According to GW (G0W0@PBE), rock-salt NaCl (No. 225) has a calculated smallest direct gap of 8.133 eV. When it is measured, the band gap is 8.5 eV (rock-salt, approximate).

At the HSE06 hybrid DFT level, trigonal Ag₂RhO₂F (No. 164) shows a calculated smallest direct gap of 1.209 eV and a hole mass (harmonic mean over directions) of 2.504 m_e.

At the Hartree-Fock level, tetragonal Hg₄ZnS₅ (No. 119) (under uniaxial strain of -0.5% in the [100] direction) shows a calculated smallest direct gap of 6.713 eV.

According to DD-RSH-CAM, monoclinic ZnCd₂C₃N₆ (No. 12) has a calculated smallest direct gap of 4.687 eV.

At the HISS+SOC level, tetragonal CsIn₄Cl₅ (No. 87) shows a calculated smallest direct gap of 3.129 eV.

At the GW (G0W0@HSE06) level, tetragonal AgCuGa₂Se₄ (No. 121) shows a calculated smallest direct gap of 0.919 eV.

At the HISS level, orthorhombic CdZn₂Se₃ (No. 44) (pressurized to 1 GPa) shows a calculated smallest direct gap of 2.446 eV.

At the HSE03 level, SnGeSb2S5 (R3m) (remark: doubtful: the gap is so narrow that the bands may be crossed or inverted) shows a calculated smallest direct gap of 0.219 eV.

According to HSE06 hybrid DFT, monoclinic In₃AlSb₂As₂ (No. 5) has a calculated smallest direct gap of 0.764 eV.

At the WC level, rhombohedral CdCN₂ (No. 166) shows a calculated smallest direct gap of 2.305 eV.

According to MS2, cubic TiRuAl₂ (No. 216) (-1.2% biaxial strain parallel to (001)) has a calculated smallest direct gap of 0.433 eV.

At the HSE12s level, trigonal Ge₃S₂Se₄ (No. 164) (remark: doubtful) shows a calculated smallest direct gap of 0.865 eV.

At the r2SCAN0 level, antifluorite Mg₂Si (ε_biax = +3% in the (110) plane, all other strains zero) shows a calculated smallest direct gap of 2.985 eV. As measured, unstrained Mg2Si (Fm-3m) has a smallest direct gap of 2.17 eV (roughly, at 77 K, by reflectivity).

At the B3PW91 level, Sc3Al2N5 (I4/mmm) shows a calculated smallest direct gap of 1.749 eV.

According to DFT-LDA, monoclinic YScAl₂N₄ (No. 12) (-1.2% biaxial strain parallel to (010)) has a calculated smallest direct gap of 1.522 eV.

At the optB86b-vdW level, tetragonal Ga₄AlP₅ (No. 82) (at the lattice parameters of Ga₄AlAs₅) shows a calculated smallest direct gap of 1.132 eV.

At the GGA-PBEsol level, tetragonal Cd₂HgZnSe₄ (No. 115) (remark: doubtful: the gap is so narrow that the bands may be crossed or inverted) shows a calculated smallest direct gap of 0.127 eV.

At the CAM-B3LYP level, tetragonal Ti₂N₂O (No. 139) shows a calculated smallest direct gap of 5.018 eV.

At the mBJ level, cubic LiNbIrTl (No. 216) shows a calculated smallest direct gap of 1.111 eV.

According to r2SCAN+D3(BJ), trigonal Zn₂Al₂Se₅ (No. 164) has a calculated smallest direct gap of 1.010 eV.

According to AM05, tetragonal Cs₂PbF₂Cl₂ (No. 139) has a calculated smallest direct gap of 3.376 eV.

At the HSE06 hybrid DFT level, wurtzite ZnO (under +1.8% shear between [1-100] and [11-20]) shows a calculated smallest direct gap of 2.473 eV. In experiments on unstrained ZnO (P63mc), the band gap is 3.35 eV (300 K).

According to DD-PBE0, orthorhombic Ba₂SrS₃ (No. 71) has a calculated smallest direct gap of 3.950 eV.

At the M06 level, half-Heusler YPdSb (No. 216) shows a calculated smallest direct gap of 1.971 eV.

At the GGA-PBEsol level, tetragonal LaAgOSe (No. 129) (under uniaxial strain of +1% in the [001] direction) shows a calculated smallest direct gap of 1.194 eV.

At the TASK level, cubic SrF₂ (under +4.5% shear between [001] and [110]) shows a calculated smallest direct gap of 10.60 eV.

According to HSE06 hybrid DFT, orthorhombic MgLa₂O₄ (No. 64) has a calculated smallest direct gap of 4.855 eV.

According to SCAN+rVV10, rhombohedral MgCd₄Se₅ (No. 160) has a calculated smallest direct gap of 1.146 eV.

According to B3PW91, SnSi7 (Cm) (-1.6% biaxial strain in the (001) plane) has a calculated smallest direct gap of 1.573 eV.

According to r2SCAN0, trigonal In₂AlN₃ (No. 164) (-0.8% biaxial strain parallel to (0001)) has a calculated smallest direct gap of 3.420 eV.

According to HSEsol, pseudocubic Si₃P₄ (No. 215) has a calculated smallest direct gap of 1.048 eV.

At the evGW0@r2SCAN level, rhombohedral MgSc₂SnO₆ (No. 146) shows a calculated smallest direct gap of 6.218 eV.